Calculated properties

In experiments on SrBe3O4 (P-62c), the volume is 10.21 Å³/atom (diffraction).
Q: What does DFT-r2SCAN give for SrBe₃O₄ (P6̄2c)?
A: The average volume per atom is 10.2 Å^3/atom.

Task: estimate the DFT-r2SCAN result for ZrAl3-type MgPd₃.
Answer: calculated E_gap 0.00 eV

Q: What does RPBE give for the (130) surface plane of Pd₅P (Cmcm)?
A: The DFT (RPBE) adsorption energy for C* is 2.44 eV.

Task: estimate the DFT-r2SCAN result for LiMgRuGe (F-43m).
Answer: crystal density 6.01 g/cm³, cohesive energy per atom 3.60 eV per atom and total DOS at the Fermi energy 0.426 per eV per atom

Task: estimate the DFT-r2SCAN result for CsBa₂PtAg₅ (P6̄m2).
Answer: crystal density 6.85 g/cm³, cohesive energy per atom 3.00 eV per atom and total DOS at the Fermi energy 0.32 per eV per atom

Q: What does DFT-r2SCAN give for KBICl₃ (P2₁)?
A: The crystal density is 2.61 g/cm³, the decomposition energy (negative if stable) is 16 meV/atom and the cohesive energy per atom is 3.33 eV per atom.

Task: estimate the DFT-r2SCAN result for Pr2FeAl4Si2 (I4/mmm).
Answer: ΔEf -0.49 eV per atom

Q: What does DFT-r2SCAN give for LiAlGeO4 (Imma)?
A: The bulk modulus K is 185 GPa.

Q: What does r2SCAN+rVV10 give for Pt₂Ga₃ (P3̄m1)?
A: The crystal density is 12.30 g/cm³, the decomposition energy (negative if stable) is 17 meV/atom, the cohesive energy per atom is 4.90 eV per atom and the total DOS at the Fermi energy is 0.24 per eV per atom.

Q: What does r2SCAN+rVV10 give for ordered ReTe₀.₇₅Se₁.₂₅ (P1)?
A: The ΔEf is -0.32 eV per atom.

Task: estimate the DFT-r2SCAN result for VCoNi₂ (Cmcm).
Answer: largest atomic magnetic moment 1.36 μ_B, magnetic polarization J 0.00 T and Fermi-level spin polarization magnitude 0.0 %

Task: estimate the r2SCAN+rVV10 result for TlInCl₆ (C2/m).
Answer: magnetization M 0.00 μB/atom